DFT results

marcasite-type ruthenium diantimonide by PET-OMAD-S (machine-learned potential) -> polycrystalline shear modulus in the Voigt-Reuss-Hill approximation 72.00 GPa, Young's modulus E in the Hill approximation 178.9 GPa, VRH Poisson's ratio 0.242, v_L (polycrystal) 4.827 km s⁻¹, transverse sound velocity v_t of the polycrystalline aggregate 2.815 km s⁻¹, elastic-constant Debye temperature T_D 337.0 K; vs experiment: Debye temperature 359 K (single crystal, calorimetric, specific heat)
RuCoSi2 [No. 4] by SevenNet-l3i5 (machine-learned potential) -> polycrystalline shear modulus in the Voigt-Reuss-Hill approximation 68.94 GPa, Young's modulus E in the Hill approximation 184.8 GPa
CoPtCu [P3m1] by EAM (force field) -> polycrystalline shear modulus in the Voigt-Reuss-Hill approximation 50.05 GPa, Young's modulus E in the Hill approximation 136.7 GPa, second-order elastic constant C11 265.8 GPa, second-order elastic constant C12 144.3 GPa, second-order elastic constant C13 112.2 GPa, second-order elastic constant C33 258.4 GPa
CoMgAl4O8 [No. 216] by PET-OMat-S (machine-learned potential) -> polycrystalline shear modulus in the Voigt-Reuss-Hill approximation 95.14 GPa, Young's modulus E in the Hill approximation 243.4 GPa, second-order elastic constant C11 261.3 GPa, second-order elastic constant C12 144.5 GPa, second-order elastic constant C44 131.9 GPa, VRH Poisson's ratio 0.279
YAlAs2 [P4/mmm] by PET-OMat-S (machine-learned potential) -> polycrystalline shear modulus in the Voigt-Reuss-Hill approximation 36.18 GPa, Young's modulus E in the Hill approximation 93.94 GPa, second-order elastic constant C11 133.2 GPa, second-order elastic constant C12 61.54 GPa, second-order elastic constant C13 42.60 GPa, second-order elastic constant C33 139.5 GPa
Ag3Bi2AsSe6 [No. 164] by PET-MAD-S 1.6 (machine-learned potential) -> polycrystalline shear modulus in the Voigt-Reuss-Hill approximation 20.04 GPa, Young's modulus E in the Hill approximation 54.11 GPa, second-order elastic constant C11 96.19 GPa, second-order elastic constant C12 47.14 GPa, second-order elastic constant C13 47.20 GPa, second-order elastic constant C33 72.81 GPa
RbMgF3 [Pm-3m], on the lattice of KMgF3 by PBEsol -> polycrystalline shear modulus in the Voigt-Reuss-Hill approximation 54.21 GPa, Young's modulus E in the Hill approximation 136.0 GPa, second-order elastic constant C11 163.6 GPa, second-order elastic constant C12 56.63 GPa, second-order elastic constant C44 54.70 GPa
zinc blende gallium(III) antimonide [No. 216] by MACE-MPA-0 (machine-learned potential) -> polycrystalline shear modulus in the Voigt-Reuss-Hill approximation 25.32 GPa, Young's modulus E in the Hill approximation 64.81 GPa, second-order elastic constant C11 69.11 GPa, second-order elastic constant C12 39.07 GPa, second-order elastic constant C44 35.93 GPa, VRH Poisson's ratio 0.280; vs experiment: shear modulus 34 GPa (polycrystal, 298 K), Young's modulus 88 GPa (zincblende, isotropic polycrystal average), C11 88.3 GPa, C12 41.2 GPa (single crystal, 298 K, adiabatic), C44 43.2 GPa (ZnS type, single crystal, adiabatic), Poisson's ratio 0.3 (sphalerite)
AlSb [F-43m] by PBE -> polycrystalline shear modulus in the Voigt-Reuss-Hill approximation 28.76 GPa, Young's modulus E in the Hill approximation 72.26 GPa, second-order elastic constant C11 76.50 GPa, second-order elastic constant C12 35.96 GPa, second-order elastic constant C44 36.35 GPa; vs experiment: shear modulus 31.9 GPa, Young's modulus 83 GPa (polycrystal, 298 K), C11 89.39 GPa (sphalerite, 300 K, ultrasonic wave propagation), C12 44.25 GPa (zincblende, 300 K), C44 41.55 GPa (sphalerite, 300 K, ultrasonic wave propagation)
MgCr2Se4 [No. 227], P = 5 GPa by PBE -> polycrystalline shear modulus in the Voigt-Reuss-Hill approximation 21.63 GPa, Young's modulus E in the Hill approximation 59.96 GPa, second-order elastic constant C11 102.7 GPa, second-order elastic constant C12 80.34 GPa, second-order elastic constant C44 33.53 GPa, largest atomic spin magnetic moment 2.949 μ_B
ordered Ga0.5Al0.5P [No. 156], at the lattice parameters of GaAlAs2 by PBEsol -> polycrystalline shear modulus in the Voigt-Reuss-Hill approximation 44.07 GPa, Young's modulus E in the Hill approximation 101.9 GPa, second-order elastic constant C11 113.1 GPa, second-order elastic constant C12 22.29 GPa, second-order elastic constant C13 11.65 GPa
CuPt-ordered GaAs0.5Sb0.5 [No. 160] by PET-MAD-S 1.6 (machine-learned potential) -> polycrystalline shear modulus in the Voigt-Reuss-Hill approximation 34.35 GPa, Young's modulus E in the Hill approximation 85.60 GPa, second-order elastic constant C11 105.8 GPa, second-order elastic constant C12 32.25 GPa, second-order elastic constant C13 27.94 GPa, second-order elastic constant C33 118.1 GPa
omeiite (OsAs2) [Pnnm] by r2SCAN -> polycrystalline shear modulus in the Voigt-Reuss-Hill approximation 134.1 GPa, Young's modulus E in the Hill approximation 322.4 GPa, VRH Poisson's ratio 0.203, v_L (polycrystal) 5.707 km s⁻¹, transverse sound velocity v_t of the polycrystalline aggregate 3.485 km s⁻¹
Cu2CdSnO4 [No. 164] by SevenNet-l3i5 (machine-learned potential) -> polycrystalline shear modulus in the Voigt-Reuss-Hill approximation 22.01 GPa, Young's modulus E in the Hill approximation 61.24 GPa, second-order elastic constant C11 120.6 GPa, second-order elastic constant C12 62.73 GPa, second-order elastic constant C13 72.67 GPa, second-order elastic constant C33 226.7 GPa
elemental iron [No. 225] by MACE-MPA-0 (machine-learned potential) -> polycrystalline shear modulus in the Voigt-Reuss-Hill approximation 75.60 GPa, Young's modulus E in the Hill approximation 162.3 GPa, E − E_bcc 117.7 meV per atom; vs experiment: Fe (α bcc, Im-3m): shear modulus 82 GPa; Fe (α, Im-3m): Young's modulus 210 GPa (293 K)
Mo2HfCN2 [P3m1] by PET-OMAD-S (machine-learned potential) -> polycrystalline shear modulus in the Voigt-Reuss-Hill approximation 98.75 GPa, Young's modulus E in the Hill approximation 267.2 GPa, second-order elastic constant C11 460.5 GPa, second-order elastic constant C12 187.4 GPa, second-order elastic constant C13 256.9 GPa, second-order elastic constant C33 398.4 GPa
Ga2AlN3 [No. 71] by PET-MAD-S 1.6 (machine-learned potential) -> polycrystalline shear modulus in the Voigt-Reuss-Hill approximation 168.7 GPa, Young's modulus E in the Hill approximation 417.0 GPa, VRH Poisson's ratio 0.236, v_L (polycrystal) 8.710 km s⁻¹, transverse sound velocity v_t of the polycrystalline aggregate 5.120 km s⁻¹, elastic-constant Debye temperature T_D 813.3 K
Li2ScTaTe4 [P2/m] by PET-OMAD-S (machine-learned potential) -> polycrystalline shear modulus in the Voigt-Reuss-Hill approximation 27.63 GPa, Young's modulus E in the Hill approximation 68.54 GPa
ordered GaSb0.25As0.75 [No. 215] by GFN1-xTB (tight binding) -> polycrystalline shear modulus in the Voigt-Reuss-Hill approximation 21.73 GPa, Young's modulus E in the Hill approximation 57.83 GPa, second-order elastic constant C11 79.48 GPa, second-order elastic constant C12 45.67 GPa, second-order elastic constant C44 25.70 GPa, VRH Poisson's ratio 0.331
In4P2AsSb [No. 8] by r2SCAN -> polycrystalline shear modulus in the Voigt-Reuss-Hill approximation 28.57 GPa, Young's modulus E in the Hill approximation 73.45 GPa, VRH Poisson's ratio 0.286, Vickers hardness (empirical model) 4.313 GPa, v_L (polycrystal) 4.279 km s⁻¹, transverse sound velocity v_t of the polycrystalline aggregate 2.344 km s⁻¹
BaHfAsBi [R3m] by PET-MAD-S 1.6 (machine-learned potential) -> polycrystalline shear modulus in the Voigt-Reuss-Hill approximation 38.02 GPa, Young's modulus E in the Hill approximation 92.86 GPa, second-order elastic constant C11 98.87 GPa, second-order elastic constant C12 23.57 GPa, second-order elastic constant C13 38.23 GPa, second-order elastic constant C33 104.3 GPa
Mg2SnSiO6 [No. 146] by MACE-MPA-0+D3(BJ) (machine-learned potential) -> polycrystalline shear modulus in the Voigt-Reuss-Hill approximation 93.01 GPa, Young's modulus E in the Hill approximation 235.2 GPa, second-order elastic constant C11 337.0 GPa, second-order elastic constant C12 129.5 GPa, second-order elastic constant C13 75.19 GPa, second-order elastic constant C33 279.3 GPa
ordered AlP0.8As0.2 [No. 160] by SevenNet-l3i5+D3(BJ) (machine-learned potential) -> polycrystalline shear modulus in the Voigt-Reuss-Hill approximation 39.37 GPa, Young's modulus E in the Hill approximation 103.3 GPa, second-order elastic constant C11 156.5 GPa, second-order elastic constant C12 66.72 GPa, second-order elastic constant C13 53.61 GPa, second-order elastic constant C33 163.9 GPa
Gd2GaAlO6 [No. 12] by MACE-MPA-0 (machine-learned potential) -> polycrystalline shear modulus in the Voigt-Reuss-Hill approximation 71.56 GPa, Young's modulus E in the Hill approximation 186.4 GPa